* Al9Sc2Y (No. 194): r2SCAN electrical resistivity due to phonon scattering at room temperature in the direction of highest conductivity (r²SCAN plus any spin-orbit coupling correction) 18.19 μΩ-cm
* MoCsOBr2F3 (No. 12): the Bethe-Salpeter equation (on r2SCAN's bands) BSE binding energy of the lowest singlet exciton 2.222 eV, first bright exciton energy above S_1 533 meV, energy of the first non-dark singlet exciton relative to the lowest singlet 533 meV, total oscillator strength of the first bright excitonic transition 0.47 per nm³, f_osc (first bright exciton, optimal polarization) 1.4 per nm³, E(S_1) − E(T_1) 281.4 meV
* AlSb2O6 (No. 136): r2SCAN, for the best-conducting or the mean polarisation energy of the lowest-lying plasmon mode for the most conducting or the mean polarization 1.44 eV
* beryllium silicon nitride (BeSiN2) (No. 92): Boltzmann equation in r2SCAN r2SCAN BTE coherent share of κ_lat at room temperature 0.31 %, ratio of κ_L in the most conductive direction to that in the least conductive at room temperature (Boltzmann transport, r²SCAN) 1.44, worst-direction phonon thermal conductivity k_ph at room temperature (Boltzmann transport, r2SCAN) 101.35 W/(m·K), mean fractional phonon linewidth at room temperature from r²SCAN Boltzmann transport calculations 0.33 %, r2SCAN direction-averaged lattice thermal conductivity κ_L at room temperature 116.3 W/(m·K)
* Ga9Zn3O16 (No. 115): r2SCAN reflectance difference between polarizations at 633 nm 0 points, average interband ε_2 from 800 to 2500 nm 1.3, average C_abs/V of a small sphere in water (λ = 700–1350 nm) 23.8 μm² per μm³, average C_abs/V of a small sphere in water (λ = 400–700 nm) 1.1 μm² per μm³
* Ga3InY2O9 (No. 185), (10-10) surface: r2SCAN surface energy 1.11 J/m2
* stannite Cu2HgSiTe4 (I-42m), (103) surface: r2SCAN+rVV10 surface energy 0.53 J/m2
* Ba2Ge3O8 (No. 147): HSE06 calculated smallest direct gap 5.28 eV
* Al2H3F3 (No. 1): r2SCAN calculated band-gap energy 5.36 eV
* Mo2Ga3Se7 (No. 174): DD-r2SCANH with spin-orbit coupling calculated band-gap energy 1.93 eV
* Ti5SiSb2 (No. 140): r2SCAN shear modulus of elasticity 73 GPa, modulus of elasticity 184 GPa
* Lu2MgAu2Se5 (P3m1): HSEsol calculated band-gap energy 2.52 eV
* double perovskite ReSr2LiO6 (No. 87): r2SCAN ρ 6.34 g/cm3, energy relative to competing phases -26 meV per atom, cohesion energy 5.52 eV per atom
* ordered CdSe1.5S0.5 (No. 7), (010) surface: r2SCAN+rVV10 ionization energy 5.16 eV
* Au3Y3Sb4 (No. 220), temperature: 300, bands: hse06, carriers: electrons, doping: 19: AMSET without the carriers' screening of phonons (r2SCAN's bands fitted to HSE06's, with spin-orbit coupling) S (AMSET, n_e = 10¹⁹ cm⁻³, T = 300 K) -220 μV/K, (S²σ)_max (n-type, T = 300 K, AMSET) 32.8 μW/(cm K²), (S²σ)_max along the best-performing axis (n-type, T = 300 K, AMSET) 32.8 μW/(cm K²), n-type power factor anisotropy at room temperature (AMSET, best-axis peak over worst-axis value at the same doping) 1.0, peak dimensionless figure of merit for electron carriers at room temperature with an assumed phonon thermal conductivity κ_ph 0.46
* α-dysprosium disilicate: r2SCAN mean atomic volume 11.9 Å3/atom [experiment: volume 12.03 Å³/atom (293 K, diffraction)]
* ZrSr2N2 (No. 166): vdW-DF3-opt2 magnetic moment per atom 0.00 μB per atom
* α-tin selenide: r2SCAN ρ 5.85 g/cm3, energy relative to competing phases 7 meV per atom, cohesion energy 3.34 eV per atom [experiment: density 6.18 g/cm³ (orthorhombic distorted rock salt, 300 K), cohesive energy 619 kJ/mol (heats of formation)]
* Pb3Tm5Ge (No. 12), (110) surface: r2SCAN surface energy 1.15 J/m2
* SrTaN2 (R-3m): r2SCAN formation energy from the elements -1.21 eV per atom
* RuTiO4 (No. 65): HSE06 calculated smallest direct gap 1.80 eV
* PtRhSi (No. 129): r2SCAN magnetic moment per atom 0.00 μB per atom
* willemite (zinc silicate): r2SCAN B_0 138 GPa
* Th5As4Se (No. 87): PBEsol ρ 9.80 g/cm3, energy relative to competing phases 1 meV per atom, total density of states (TDOS) at E_F 0.62 per eV per atom
* Zn2P2O7 (P-1), bands: hse06, direction: fastest, kelvin: 600, field: 100, length: 50: ensemble Monte Carlo (on r2SCAN's valleys corrected by HSE06) (remark: with imaginary phonons left out) average electron transit velocity for the first 50 nm traveled in a 100 kV/cm field at 600 K 0.21 10⁷ cm/s, electron mobility parallel to the electric field at 600 K (Monte Carlo) 22 cm²/Vs
* Ni2Ir2Pt (I4/mmm), (105) surface, no spin: PBEsol surface energy 2.37 J/m2
* lithium lutetium fluoride (LiLuF4) (No. 112): r2SCAN high-frequency relative permittivity 2.28, lowest Γ-point optical vibrational wavenumber 69 1/cm, top of the phonon spectrum at Γ with the LO–TO correction applied 569 1/cm
* SbIF2 (No. 29): HSE06 calculated band-gap energy 3.60 eV
* ilmenite-type sodium niobate: a symmetry test for piezoelectricity (e31,f²/ε)_max 0.0 GPa, hydrostatic piezoelectric charge coefficient 0.0 pC/N, largest shear piezoelectric strain constant 0.0 pC/N, largest squared coupling factor of the thickness-shear mode 0.0 %
* AlB2-type lutetium diboride (No. 191): r2SCAN Fermi velocity (RMS average) 7.45 10⁵ m/s, plasma frequency along the a axis 5.93 eV, intraband plasma frequency for b-axis polarisation 5.93 eV, ω_p,c 5.67 eV
* cesium metatitanate (Cs2TiO3) (No. 64), (001) surface: r2SCAN surface energy 0.25 J/m2
* ordered AlSb0.75As0.25 (No. 215), (100) surface: r2SCAN+rVV10 surface energy 1.02 J/m2